{"formula": "CrFe2Ge", "sg": "I4/mmm", "xc": "DFT (PBE)", "average volume per atom [A^3/atom]": 12}
{"formula": "InAs", "sg": "R3m", "measured": "InAs (F-43m): volume 27.79 Å³/atom (diffraction)", "xc": "DFT (PBE)", "average volume per atom [A^3/atom]": 24}
{"formula": "NiCoCa2Si6", "sg": "P4mm", "xc": "DFT (r2SCAN)", "average volume per atom [A^3/atom]": 16}
{"formula": "Mg3As2Cl12", "sg": "Cm", "xc": "r2SCAN+rVV10", "average volume per atom [A^3/atom]": 27}
{"formula": "Na3Zn2SbO6", "sg": "C2/m", "xc": "DFT (r2SCAN)", "average volume per atom [A^3/atom]": 11}
{"formula": "C14 Be2Mo", "sg": "P6_3/mmc", "xc": "DFT (r2SCAN)", "average volume per atom [A^3/atom]": 10}
{"formula": "Y2RbAsS2", "sg": "P-3m1", "xc": "r2SCAN+rVV10", "average volume per atom [A^3/atom]": 26}
{"formula": "NiMoSi", "sg": "P-62m", "xc": "DFT (r2SCAN)", "average volume per atom [A^3/atom]": 13}
{"formula": "ordered Cs0.5Rb0.5F", "sg": "Fd-3m", "xc": "DFT (r2SCAN)", "average volume per atom [A^3/atom]": 25}
{"formula": "PtSrO3", "sg": "P6_3/mmc", "xc": "hybrid DFT (HSE06)", "average volume per atom [A^3/atom]": 14}
{"formula": "Co3FeCe2", "sg": "R-3m", "case": "NSP calculation", "xc": "DFT (PBE)", "average volume per atom [A^3/atom]": 15}
{"formula": "AlSbO3", "sg": "R-3", "xc": "r2SCAN+rVV10", "average volume per atom [A^3/atom]": 14}